compound & symmetry & system & method & remark & highest phonon wavenumber at q = 0 (without LO–TO splitting) [cm⁻¹] & experimental value \\
\hline
Ni$_{4}$Fe & I4/m & - & GGA-PBEsol & without LO-TO splitting & 268 & - \\
CuCo$_{3}$Ta$_{2}$ & R$\bar{3}$m & - & r²SCAN & doubtful: the cells may be in different spin or electronic states, so their differences needn't come from the stated change; without LO-TO splitting & 394 & - \\
GaLi$_{3}$ & Fm$\bar{3}$m & - & HSEsol & without LO-TO splitting & 391 & - \\
Sn$_{2}$CdO$_{5}$ & Cmcm & - & SevenNet-l3i5 (machine-learned potential) & without LO-TO splitting & 695 & - \\
SnInAg & Ima2 & - & vdW-DF-C09 & without LO-TO splitting & 175 & - \\
VCsN$_{2}$ & Fd$\bar{3}$m & - & PET-OMat-S (machine-learned potential) & without LO-TO splitting & 990 & - \\
Al$_{2}$Mg$_{2}$S$_{3}$Te$_{2}$ & P$\bar{3}$m1 & (0001) biaxial strain, ε = -2.4% & rVV10 & without LO-TO splitting & 548 & - \\
TaInO$_{4}$ & C2/m & uniaxial [010] strain of +1.5%, laterally clamped & r²SCAN & without LO-TO splitting & 903 & unstrained TaInO4 (P2/c): highest zone-centre phonon 829 cm⁻¹ (powder, Raman scattering) \\
CrW$_{2}$Si$_{2}$C$_{5}$ & P3m1 & - & SevenNet-l3i5 (machine-learned potential) & without LO-TO splitting & 964 & - \\
YRbS$_{2}$ & R$\bar{3}$m & with the lattice vectors of CsYS$_{2}$ & GGA-PBEsol & without LO-TO splitting & 257 & - \\
Cd2HgSeTe2 & Cm & +3.38% shear strain between [001] and [010] & GGA-PBEsol & without LO-TO splitting & 175 & - \\
Ga$_{3}$In$_{2}$P$_{2}$As$_{3}$ & Imm2 & (001) biaxial strain, ε = -1% & HSE & without LO-TO splitting & 360 & - \\
Ga$_{2}$Al$_{2}$As$_{3}$Bi & Cmm2 & - & GFN1-xTB (tight binding) & without LO-TO splitting & 318 & - \\
VMo$_{4}$ZrN$_{6}$ & R3 & - & PET-OMat-S (machine-learned potential) & without LO-TO splitting & 603 & - \\
GaNbF$_{6}$ & P312 & (0001) biaxial strain, ε = -0.8% & r²SCAN & doubtful: it relaxed to a cell whose proportions differ from the given one's by over 8%; without LO-TO splitting & 660 & - \\
zinc-blende SrO & - & - & GGA-PBEsol & without LO-TO splitting & 329 & SrO (Fm-3m): highest zone-centre phonon 227 cm⁻¹ (infrared dielectric response) \\